DFT results

triclinic ordered Ta1.5Nb0.5SnO6 (space group P1); DFT-r2SCAN; volume per atom: 13.0 Å³ per atom
tetragonal Nb5Ta2 (space group I4/mmm); r2SCAN+D3(BJ)+SOC; volume per atom: 17.7 Å³ per atom
marcasite ruthenium diphosphide; MACE-MPA-0 (machine-learned potential); volume per atom: 14.7 Å³ per atom [observed: volume 14.42 Å³/atom (diffraction)]
rhombohedral MoZnF6 (space group R-3); DFT-PBEsol; volume per atom: 13.6 Å³ per atom
rhombohedral ordered Mg1.5Zn0.5VO4 (space group R-3m); DFT-PBEsol; volume per atom: 10.4 Å³ per atom
orthorhombic CrWO4 (space group Cmmm); DFT-r2SCAN (remark: not the ground state); volume per atom: 10.5 Å³ per atom
monoclinic RbO2 (rubidium hyperoxide) (space group C2/c); DFT-r2SCAN; volume per atom: 18.9 Å³ per atom [observed: RbO2 (I4/mmm): volume 21.23 Å³/atom (diffraction)]
orthorhombic Co2RhIrZr4 (space group Amm2); DFT-r2SCAN; volume per atom: 17.3 Å³ per atom
orthorhombic ordered Ca3Sn0.5Ge0.5O (space group Pmma); DFT-r2SCAN; volume per atom: 21.7 Å³ per atom
triclinic ordered ZnSnP1.5Sb0.5 (space group P1); SevenNet-0 (machine-learned potential); volume per atom: 25.2 Å³ per atom
trigonal Ni3Pt2Co (space group P3m1); DFT-r2SCAN; volume per atom: 12.6 Å³ per atom
Ti2TaNb8 (space group C2/m); DFT-PBEsol; volume per atom: 17.3 Å³ per atom
tetragonal SnRu2Mg2 (space group P4/mbm); DFT-PBEsol; volume per atom: 18.0 Å³ per atom
rhombohedral Bi2AsS (space group R-3m); DFT (LDA); volume per atom: 25.2 Å³ per atom
La2AsTe (space group Pmmn); PET-OMAD-S (machine-learned potential); volume per atom: 30.8 Å³ per atom
rhombohedral InYSe2 (space group R3m); DFT-PBEsol; volume per atom: 27.3 Å³ per atom
tetragonal CuCa2Sb (space group I4/mmm); DFT-PBEsol; volume per atom: 24.6 Å³ per atom
monoclinic V6C5 (space group C2/m); DFT-PBEsol; volume per atom: 9.5 Å³ per atom [observed: V6C5 (P3112): volume 9.79 Å³/atom (diffraction)]
tetragonal NbScGe (space group I4/mmm); PET-MAD-S 1.6 (machine-learned potential); volume per atom: 19.1 Å³ per atom
Y4Ag4Se3STe4 (space group Pm); DFT-HSE06; volume per atom: 26.9 Å³ per atom
RbLi2SbBr6 (space group R-3); DFT-PBEsol; volume per atom: 33.4 Å³ per atom
tetragonal ordered HgSe0.2Te0.8 (space group I-4); PET-OMat-S+D3(BJ) (machine-learned potential); volume per atom: 34.0 Å³ per atom
Nb10Se3O (space group Amm2); r2SCAN+D3(BJ); volume per atom: 17.9 Å³ per atom
monoclinic ordered Hf1.5Zr0.5TaWSi2 (space group Pm); MACE-MPA-0 (machine-learned potential); volume per atom: 17.1 Å³ per atom